First-principles data

With r2SCAN+U, we obtain for the (100) face of BNa₂O₅U (space group No. 63) (terminated by NaO over UO₃B, from the bulk band edges) an electron affinity of 2.32 eV.
Calculations on Mg substituting for Y in N₃YZn₃ (space group No. 194) (in equilibrium with the phases into which the crystal would decompose) with r2SCAN with HSE06 band edges yield a formation energy with Fermi level at valence band top (charge 0) of 1.21 eV and a formation energy with Fermi level at valence band top (charge -1) of 1.24 eV.
Calculations on a random solid solution of (Nb₀.₇₅Mo₀.₂₅)₂O₅ (space group No. 15) with DFT (r2SCAN) yield a mixing energy of 16.6 meV/atom, an interaction parameter of 0.310 eV per shared site, a net spin moment of 0.07 μB/atom, a density of 5.30 g/cm³ and a volume above Vegard's law of 0.1 %.
Calculations on Al substituting for Zr in HfO₄Zr (space group No. 2) with hybrid DFT (HSE06) yield a transition level above valence band (+1/-1) of 1.25 eV and a transition level below conduction band (+1/-1) of 4.18 eV.
With r2SCAN with HSE06 band edges, we obtain for O substituting for N in LaMg₂N₄Nb (space group No. 31) (site 4b at 0.22 0.66 0.61) (remark: further charges may be stable) a unpaired electrons (charge +1) of 0.00 and a unpaired electrons (charge 0) of 1.
Calculations on a S-site vacancy in CdI2-type HfS₂ (in the growth that favours it most) with r2SCAN+rVV10 with HSE06 band edges (remark: further charges may be stable) yield a formation energy with Fermi level in mid gap of 1.36 eV.
With r2SCAN+rVV10 with HSE06 band edges, we obtain for Tm substituting for K in AlAs₂K₃ (space group No. 2) (site 2i at 0.46 0.42 0.31) (remark: further charges may be stable) a zero phonon line (hole capture at charge +1) of 0.64 eV and a relaxation energy (hole capture at charge +1) of 0.81 eV.
Calculations on a H interstitial defect in Cd₂MgSe₄Zn (space group No. 82) (in the growth that favours it most) with r2SCAN+rVV10 with HSE06 band edges yield a formation energy with Fermi level at valence band top (charge +1) of 0.52 eV and a formation energy with Fermi level at valence band top (charge -1) of 3.82 eV.
With r2SCAN+rVV10 with HSE06 band edges, we obtain for Fe substituting for Mg in AgInMg₂Te₄ (space group No. 121) (in the growth that favours it most) a formation energy with Fermi level at valence band top (charge +1) of -0.13 eV, a formation energy with Fermi level at valence band top (charge 0) of 0.42 eV, a formation energy with Fermi level at valence band top (charge -1) of 2.17 eV and a formation energy with Fermi level at valence band top (charge -2) of 4.95 eV.
Calculations on the (101̄1) face of AlB2-type B₂Nb (space group No. 191) (terminated by B over Nb) with DFT (r2SCAN) yield an outer atoms move out from slab middle (B) of -0.06 Å.
With r2SCAN+rVV10, we obtain for the (100) face of Se₂Te (space group No. 5) (terminated by Se over Te, from the bulk band edges) an electron affinity of 4.40 eV.
Calculations on the (110) face of argyrodite BrLi₆O₅P (terminated by 2 Li over O, from the bulk band edges) with hybrid DFT (HSE06) yield an electron affinity of -0.17 eV.
With DFT (r2SCAN), we obtain for the (010) face of Ir₂La₆O (space group No. 14) (terminated by La over La and Ir) a work function of 2.66 eV.
Calculations on the (010) surface of CdGeN2 (space group Pna21) (ending in N over CdGe) with DFT (r2SCAN) yield an outer atoms move out from slab middle (N) of 0.07 Å.
Calculations on antisite N on the Ge sublattice in BeGeN₂ (space group No. 33) with r2SCAN with HSE06 band edges yield a transition level above valence band (+1/0) of 1.86 eV, a transition level below conduction band (+1/0) of 3.16 eV, a transition level above valence band (0/-1) of 2.95 eV, a transition level below conduction band (0/-1) of 2.08 eV, a transition level above valence band (-1/-2) of 3.41 eV and a transition level below conduction band (-1/-2) of 1.62 eV.
With hybrid DFT (HSE06), we obtain for a random solid solution of BaYLaPdO₅ (space group No. 127) a computed band gap of 4.05 eV.
Calculations on the (011) face of Ba₄MgN₆Si₂ (space group No. 70) (terminated by Ba over Ba and N, from the bulk band edges) with DFT (r2SCAN) yield an electron affinity of -0.07 eV.
With r2SCAN+U, we obtain for the (0001) face of B₂CaFe₂O₇ (space group No. 155) (terminated by a half layer of Ca over O₃B) a filled surface states above valence top of 0.20 eV and a tensile surface stress averaged over directions of -0.8 N/m.
With DFT (r2SCAN), we obtain for the (110) surface of L12 YPt3 (space group Pm-3m) (ending in half a plane of Pt over YPt) an outer atoms move out from slab middle (Pt) of -0.23 Å.
With r2SCAN with HSE06 band edges, we obtain for antisite Ga on the Ge sublattice in Ga₂GeN₄Zn (space group No. 121) (remark: further charges may be stable) a unpaired electrons (charge 0) of 1 and a unpaired electrons (charge -1) of 0.00.
With r2SCAN+U, we obtain for As₂BaNi₂O₈ (space group No. 148) a volume of 12.9 Å³ per atom. Measurements on it find a volume of 12.82 Å³/atom (diffraction).
Calculations on the (110) face of chalcopyrite BCuSe₂ (terminated by Se over CuB) with DFT (r2SCAN) yield an outer atoms move out from slab middle (Se) of 0.38 Å.
Calculations on dilute Hf substituting for La in B₂C₂La (space group No. 127) with DFT (r2SCAN) (remark: with a chemical potential of -1.74 eV for the replaced atom) yield a heat of solution from its element of 0.84 eV.
Calculations on a self-trapped hole in KLi4NbO5 (space group P-1) with DFT (r2SCAN) yield a trapping energy of 0.76 eV, a level above valence band of 2.23 eV and a distortion energy of 1.47 eV.